Calculated properties

compound & space group & case & measured & theory & computed E_gap [eV] \\
\hline
SnGe3Si2N8 & Pm & +0.5% biaxial strain in the (001) plane & - & HSE06@PBE & 3.86 \\
TaSi5C2Ge4 & Pm & - & - & PW91 & 0.00 \\
HfTi2GeO8 & Imm2 & cell parameters taken from HfSn2GeO8 & - & hybrid DFT (HSE06) & 2.71 \\
intermetallic NiFe & P4/nmm & (110) plane strained biaxially by +2%, remaining dimensions unchanged & - & WC & 0.00 \\
BaCu2Se2 (barium copper selenide) & I4/mmm & - & BaCu2Se2 (Pnma): band gap 1.63 eV (diffuse reflectance) & DFT (r2SCAN) & 0.65 \\
HfZrO4 (hafnium zirconium oxide) & P21/c & - & - & DFT (r2SCAN) & 4.25 \\
YCl (yttrium chloride) & - & freestanding sheet & - & WC & 0.00 \\
Cr2WMoN4 (chromium tungsten molybdenum nitride) & P3m1 & (0001) plane strained biaxially by -3%, remaining dimensions unchanged & - & DFT (r2SCAN) & 0.00 \\
cubic LaAlO3 & Pm-3m & -2% uniaxial strain along [110] & unstrained LaAlO3 (amorphous): band gap 5.6 eV & HSE06@PBE & 4.92 \\
CdZnO2 & R3m & - & - & HSE03 & 1.17 \\
SiGe5C2 & P3m1 & - & - & optB88-vdW & 0.00 \\
Hg3Cd3Sb4 (mercury cadmium antimonide) & P-42m & pressurized to 6 GPa & - & DFT-PBE & 0.00 \\
SrMgS2 (strontium magnesium sulfide) & P4/mmm & - & - & PBE0@PBE & 3.22 \\
HfSnO4 (hafnium tin oxide) & Cmmm & uniaxial strain ∥ [001]: +1% & - & PBE0@PBE & 4.59 \\
Na2Zn2O3 (sodium zinc oxide) & P43212 & (100) plane strained biaxially by +2%, remaining dimensions unchanged & - & DFT (LDA) & 1.11 \\
SnPbGe2 (tin lead germanide) & R3m & uniaxial strain ∥ [0001]: +0.5% & - & DFT-PBEsol & 0.00 \\
BC2N & P2221 & pressurized to 4 GPa & BC2N (phase not stated) at ambient pressure: band gap 2.0 eV & HSE06@PBE & 3.37 \\
GeSi2 & P-3m1 & (0001) in-plane biaxial strain of +1.2% & - & PBE0 & 1.86 \\
Tl8C4Te2SeS & R3m & - & - & hybrid DFT (HSE06) & 0.00 \\
WMoSe2Te2 & P-6m2 & - & - & hybrid DFT (HSE06) & 0.72 \\
InB5N6 & R32 & - & - & DFT (LDA) & 3.08 \\
NaLaZr2O6 (sodium lanthanum zirconium oxide) & Cmmm & - & - & DFT (r2SCAN) & 3.20 \\
Si3Ge3N8 & Pm & - & - & HSE06@PBE & 4.66 \\
GaTe (gallium telluride) & - & freestanding sheet & - & GLLB-SC & 2.26 \\